Calculated properties

When O1 Zn1 (+2.4% biaxial strain in the (0001) plane) is calculated with PET-MAD-S 1.6 (machine-learned potential), the mean lattice thermal conductivity at 300 K is 48.90 W/(m K), the lattice thermal conductivity across the c axis at 300 K is 46.88 W/(m K), the lattice thermal conductivity along the c axis at 300 K is 52.96 W/(m K) and the mean lattice thermal conductivity at 300 K with a single isotope of each element is 53.73 W/(m K). Experimentally, unstrained O1 Zn1 (P63mc) has a thermal conductivity of 60 W/(m K) (ceramic, 298 K, 0.5% porosity) and a thermal conductivity of 54 W/(m K) (single crystal, along c, 300 K). Experimentally, unstrained O1 Zn1 (wurtzite, P63mc) has a thermal conductivity of 60 W/(m K) (in the basal plane).
We ran PET-OMat-S (machine-learned potential) on zinc-blende ZnSe (space group F-43m) (at 0.5 GPa) and found that its mean lattice thermal conductivity at 300 K is 16.75 W/(m K) and its mean lattice thermal conductivity at 300 K with a single isotope of each element is 17.61 W/(m K). Experiment gives ZnSe (sphalerite, F-43m) at ambient pressure a thermal conductivity of 19 W/(m K).
We ran PET-OMat-S (machine-learned potential) on 2H-ZnS and found that its mean lattice thermal conductivity at 300 K is 32.48 W/(m K), its lattice thermal conductivity across the c axis at 300 K is 32.55 W/(m K), its lattice thermal conductivity along the c axis at 300 K is 32.36 W/(m K) and its mean lattice thermal conductivity at 300 K with a single isotope of each element is 35.84 W/(m K). As measured, ZnS (F-43m) has a thermal conductivity of 27.2 W/(m K) (298 K, multispectral-grade CVD). As measured, ZnS (phase not stated) has a thermal conductivity of 27 W/(m K) (polycrystal, CVD, multispectral grade). As measured, ZnS (wurtzite, P63mc) has a thermal conductivity of 27 W/(m K) (in the basal plane).
We ran PET-OMAD-S (machine-learned potential) on B1 Ge1 Li1 O4 (space group I-4) (at 1.5 GPa) and found that its mean lattice thermal conductivity at 300 K is 18.37 W/(m K), its lattice thermal conductivity across the c axis at 300 K is 18.39 W/(m K), its lattice thermal conductivity along the c axis at 300 K is 18.31 W/(m K) and its mean lattice thermal conductivity at 300 K with a single isotope of each element is 19.09 W/(m K).
We ran DFT (PBEsol) on As1 Ga1 and found that its mean lattice thermal conductivity at 300 K is 35.71 W/(m K) and its mean lattice thermal conductivity at 300 K with a single isotope of each element is 36.46 W/(m K). In the lab, As1 Ga1 (F-43m) shows a thermal conductivity of 44 W/(m K) (zincblende, 298 K).
When Hg1 Na2 O2 (space group I4/mmm) is calculated with PET-OMAD-S (machine-learned potential), the mean lattice thermal conductivity at 300 K is 4.493 W/(m K), the lattice thermal conductivity across the c axis at 300 K is 4.222 W/(m K), the lattice thermal conductivity along the c axis at 300 K is 5.034 W/(m K) and the mean lattice thermal conductivity at 300 K with a single isotope of each element is 4.517 W/(m K).
We ran PET-MAD-S 1.6 (machine-learned potential) on wurtzite ZnTe (space group P6_3mc) (-1.2% biaxial strain in the (0001) plane) and found that its mean lattice thermal conductivity at 300 K is 28.86 W/(m K), its lattice thermal conductivity across the c axis at 300 K is 28.69 W/(m K), its lattice thermal conductivity along the c axis at 300 K is 29.18 W/(m K) and its mean lattice thermal conductivity at 300 K with a single isotope of each element is 30.25 W/(m K). Measurements on unstrained ZnTe (F-43m) find a thermal conductivity of 13.21 W/(m K) (295 K, photopyroelectric diffusivity and effusivity). Measurements on unstrained ZnTe (cubic, F-43m) find a thermal conductivity of 0.18 W/(cm K), or 18 W/(m K) (300 K).
We ran DFT (PBEsol) on Cd1 Te1 and found that its mean lattice thermal conductivity at 300 K is 6.021 W/(m K) and its mean lattice thermal conductivity at 300 K with a single isotope of each element is 6.165 W/(m K). In experiments on Cd1 Te1 (F-43m), the thermal conductivity is 6.3 W/(m K).
When Ga2 In1 P3 (space group I-4m2) is calculated with PET-OMat-S (machine-learned potential), the mean lattice thermal conductivity at 300 K is 43.91 W/(m K), the lattice thermal conductivity across the c axis at 300 K is 49.66 W/(m K) and the mean lattice thermal conductivity at 300 K with a single isotope of each element is 45.66 W/(m K).
We ran DFT (PBEsol) on F1 Li1 (-1% biaxial strain in the (111) plane) (remark: doubtful) and found that its mean lattice thermal conductivity at 300 K is 16.38 W/(m K), its lattice thermal conductivity across the c axis at 300 K is 16.44 W/(m K), its lattice thermal conductivity along the c axis at 300 K is 16.25 W/(m K) and its mean lattice thermal conductivity at 300 K with a single isotope of each element is 16.50 W/(m K). In experiments on unstrained F1 Li1 (Fm-3m), the thermal conductivity is 14.2 W/(m K) (295 K, experimental value quoted from Sirdeshmukh's Alkali Halides handbook), the thermal conductivity is 11 W/(m K) and the thermal conductivity is 0.113 W/(cm K), or 11.3 W/(m K) (single crystal, at 273 or 293 K).
We ran PET-MAD-S 1.6 (machine-learned potential) on ordered Mg0.75Zn0.25S (space group P-43m) and found that its mean lattice thermal conductivity at 300 K is 20.70 W/(m K) and its mean lattice thermal conductivity at 300 K with a single isotope of each element is 22.02 W/(m K).
When O3-NaCoO2 (space group R-3m) is calculated with PET-OMat-S (machine-learned potential), the mean lattice thermal conductivity at 300 K is 26.17 W/(m K), the lattice thermal conductivity across the c axis at 300 K is 34.15 W/(m K), the lattice thermal conductivity along the c axis at 300 K is 10.22 W/(m K) and the mean lattice thermal conductivity at 300 K with a single isotope of each element is 26.20 W/(m K). Experimentally, it has a thermal conductivity of 37 W/(m K) (in the basal plane, 300 K).
When Mg2 Sb2 Sr1 (space group P-3m1) (+2% biaxial strain in the (0001) plane) is calculated with PET-OMat-S+D3(BJ) (machine-learned potential), the mean lattice thermal conductivity at 300 K is 5.994 W/(m K), the lattice thermal conductivity across the c axis at 300 K is 6.182 W/(m K), the lattice thermal conductivity along the c axis at 300 K is 5.618 W/(m K) and the mean lattice thermal conductivity at 300 K with a single isotope of each element is 6.069 W/(m K).
We ran PET-OMat-S (machine-learned potential) on rhombohedral Al4C3 (space group R-3m) and found that its mean lattice thermal conductivity at 300 K is 22.35 W/(m K), its lattice thermal conductivity across the c axis at 300 K is 23.94 W/(m K), its lattice thermal conductivity along the c axis at 300 K is 19.18 W/(m K) and its mean lattice thermal conductivity at 300 K with a single isotope of each element is 22.39 W/(m K).
When ordered ZnS0.5Te0.5 (space group P3m1) (at 1 GPa) is calculated with PET-OMat-S+D3(BJ) (machine-learned potential), the mean lattice thermal conductivity at 300 K is 7.191 W/(m K), the lattice thermal conductivity across the c axis at 300 K is 7.733 W/(m K), the lattice thermal conductivity along the c axis at 300 K is 6.107 W/(m K) and the mean lattice thermal conductivity at 300 K with a single isotope of each element is 7.413 W/(m K).
When layered LiCoO2 (space group R-3m) is calculated with PET-OMAD-S+D3(BJ) (machine-learned potential), the mean lattice thermal conductivity at 300 K is 34.01 W/(m K), the lattice thermal conductivity across the c axis at 300 K is 46.77 W/(m K), the lattice thermal conductivity along the c axis at 300 K is 8.485 W/(m K) and the mean lattice thermal conductivity at 300 K with a single isotope of each element is 35.02 W/(m K). As measured, it has a thermal conductivity of 4 W/(m K) (polycrystal, 280 K, steady-state).